First-principles data

* β-NaFeO2-type ZnGeN₂(100) surface, 5.5 Å thin film: PBE+D3(BJ) ionization energy 5.7 eV
* MgTiO3, (0001) film, about 9 Å thick: HSE06 hybrid DFT ionization energy 5.2 eV
* wurtzite MgTe(101̄0) surface, 4.0 Å thin film: PBEsol+D3 ionization energy 5.9 eV
* CsRbH2 (space group R-3m), (11-20) surface, 6.6 Å film: HSE06@PBE ionization energy 3.6 eV
* CaAl2Si2-type BaCd2As2 (space group P-3m1), (10-11) surface, 3.5 Å film: HSE06 hybrid DFT ionization energy 4.2 eV
* ordered Hf₀.₅Zr₀.₅S₂ (space group #12), sheet, layer count 2: r2SCAN+D3(BJ) ionization energy 6.7 eV
* AgTaO3 (space group R-3c), (11-20) surface, 5.5 Å film: DFT (PBEsol) ionization energy 5.6 eV
* ScInGa₂O₆(101̄0) surface (space group #164), 8.6 Å thin film: DFT (PBEsol) ionization energy 6.4 eV
* beta-Si3N4 (space group P63/m), (0001) surface, 7.3 Å film: HSE06@PBE ionization energy 6.7 eV
* GeSc₂Se₂Te₂(100) surface (space group #44), 8.5 Å thin film: DFT (PBE) ionization energy 4.6 eV
* Ca₄PSbO(100) surface (space group #107), 9.1 Å thin film: HSE06@PBE ionization energy 2.9 eV
* 4H-SnS₂, sheet, layer count 3: r2SCAN+rVV10 ionization energy 7.0 eV; vs lab value: SnS2 (P-3m1): ionisation energy = 6.44 eV (single crystal, 300 K, slight surface contamination, possible band bending, XPS)
* α-GeSe (space group Pnma), sheet, 4 layers: DFT (PBEsol) ionization energy 4.6 eV; vs lab value: GeSe (orthorhombic (GeS-type, Pnma)): ionisation energy = 5.47 eV (photoemission)
* RbKLa2Te4 (space group C2/m), (010) surface, 4.7 Å film: DFT (PBE) ionization energy 4.9 eV
* CuPt-ordered AlGaAs2 (space group R3m), (11-20) surface, 4.0 Å film: RPBE+D3 ionization energy 5.2 eV
* cubic InP(110) surface (space group #216), 4.2 Å thin film: vdW-DF2 ionization energy 5.5 eV; vs lab value: ionisation energy = 5.69 eV (zincblende, (110) face, 300 K, photoemission)